{"formula": "Fe2Ni", "sg": "I4/mmm", "case": "(001) surface", "xc": "r2SCAN", "surface formation energy [J m-2]": 2.6}
{"formula": "KInSe2", "sg": "#15", "xc": "HSE06", "calculated Eg^dir [eV]": 2.53, "measured": "KInSe2 (C2/c): optical gap = 2.71 eV (at an unstated temperature, from a Tauc plot of absorption, on a film)"}
{"formula": "LiMnOs3", "sg": "#164", "xc": "r2SCAN", "ρ_calc [g/cc]": 14.31, "atomisation energy per atom [eV per atom]": 5.80, "density of states at the Fermi level [per eV per atom]": 0.47}
{"formula": "SiSe2", "sg": "I-42d", "xc": "HSE06", "calculated Eg^dir [eV]": 3.51}
{"formula": "VTcO3", "sg": "#161", "xc": "r2SCAN", "V/N [Å^3/atom]": 10}
{"formula": "Ga2SiO5", "sg": "#62", "xc": "r2SCAN+rVV10", "net spin moment [μB/atom]": 0.0}
{"formula": "BeV2O6", "sg": "#153", "xc": "HSE06", "net spin moment [μB/atom]": 0.0}
{"formula": "BaMn3FeF11", "sg": "P63", "xc": "HSE06", "calculated Eg^dir [eV]": 2.46}
{"formula": "ScHgAl", "sg": "P63/mmc", "xc": "r2SCAN", "E_form [eV per atom]": -0.4}
{"formula": "MnRuCu3As", "sg": "Cmcm", "xc": "r2SCAN", "ρ_calc [g/cc]": 8.57, "formation energy ΔEcp relative to the most competing phases [meV atom⁻¹]": 56, "atomisation energy per atom [eV per atom]": 4.15, "density of states at the Fermi level [per eV per atom]": 0.34}
{"formula": "K4FeTe3", "sg": "#12", "xc": "r2SCAN", "V/N [Å^3/atom]": 39}
{"formula": "MgZrN2", "sg": "#59", "xc": "r2SCAN", "calculated Eg^dir [eV]": 1.66}
{"formula": "Sr3CrF8", "sg": "#71", "xc": "r2SCAN+U", "maximum magnetic moment on an individual atom [μ_B]": 2.93, "μ0M [T]": 0.00, "energy of the lowest non-ferromagnetic order relative to the ferromagnetic state [meV per magnetic atom]": -32.6}
{"formula": "Li4HgNiO3", "sg": "P4/mmm", "xc": "r2SCAN", "net spin moment [μB/atom]": 0.0}
{"formula": "CoRhSi", "sg": "#62", "case": "double counting: fixed, bands: r2scan, kelvin: 600", "xc": "r2SCAN+DMFT at 600 K with a fixed double counting", "spectral weight on magnetic ions normalised to the total at the poorer edge of the DMFT energy gap, assigned 0 if there is no gap or a broad band sets it [%]": 0.00}
{"formula": "Ca3Ru4Ge4", "sg": "#217", "xc": "r2SCAN", "ρ_calc [g/cc]": 6.27, "formation energy ΔEcp relative to the most competing phases [meV atom⁻¹]": 24, "atomisation energy per atom [eV per atom]": 4.83, "density of states at the Fermi level [per eV per atom]": 0.35}
{"formula": "MgTi3C2", "sg": "#194", "xc": "r2SCAN", "bulk modulus B [GPa]": 127}
{"formula": "SmCoGe", "sg": "#129", "case": "double counting: fixed, bands: pbesol, kelvin: 600", "xc": "PBEsol+DMFT at 600 K with a fixed double counting, paramagnetic", "remark": "4f levels left out; 4f moments left out", "charge gap of the paramagnetic DMFT solution [eV]": 0.0, "m*/m_DFT from DMFT": 2.00, "Sommerfeld coefficient γ per formula unit from DMFT [mJ/(mol K²)]": 18.1, "maximum persistent local moment μ_loc (one Cartesian component, paramagnetic DMFT) [μ_B]": 0.57, "largest unscreened (instantaneous) local moment along one axis within DMFT [μ_B]": 1.51}
{"formula": "V3Zn3C", "sg": "#227", "xc": "PBEsol", "net spin moment [μB/atom]": 0.0}
{"formula": "B2AsP", "sg": "#122", "xc": "r2SCAN+rVV10", "V/N [Å^3/atom]": 13}
{"formula": "In2GeSe4", "sg": "C2/m", "xc": "r2SCAN+rVV10", "rigidity modulus [GPa]": 25, "modulus of elasticity in tension [GPa]": 64}
{"formula": "Cd2Zn3O5", "sg": "Pmn21", "xc": "r2SCAN", "E_form [eV per atom]": -1.5}
{"formula": "ZrW", "sg": "#150", "xc": "r2SCAN", "E_form [eV per atom]": -0.1}
{"formula": "GaTi2SiN5", "sg": "C2/c", "xc": "r2SCAN", "V/N [Å^3/atom]": 10}